Calculated properties

[PET-OMAD-S (machine-learned potential)] Al2B5N4As3 (Imm2) (remark: without LO-TO splitting): highest Γ-point phonon frequency = 1045 1/cm
[HSE06] Y2Pd4In3 (P-3m1): calculated E_g = 0.0 eV
[PET-MAD-S 1.6 (machine-learned potential)] Ti4InSiN2 (P-6m2): cell volume per atom = 13 Å³/atom
[SCAN0] BaMgF4 (Cmcm): calculated E_g = 10.5 eV [measured: BaMgF4 (Cmc21): optical gap 9.5 eV (absorption onset from transmission and excitation spectra)]
[PBEsol] SnPb4SeTe4 (I4/mmm) (remark: doubtful: the gap is so narrow that the bands may be inverted): hole conductivity effective mass (directional harmonic mean) = 0.084 m_0
[r2SCAN] Pd3Se4 (C2/m), uniaxial strain ε = -0.5% along [100]: mean density of states in a window of roughly ±0.2 eV centred on E_F = 0.447 states/eV per atom
[rVV10] OsF2I2 (Cmmm): Hill-averaged shear modulus G_H = 14.72 GPa, Hill-averaged Young's modulus = 36.09 GPa, highest phonon frequency at q = 0 for the cell used in the calculation = 521.0 1/cm, Poisson's ratio (Hill) = 0.226
[PBEsol] TiCr2B4 (Immm): calculated E_g = 0.0 eV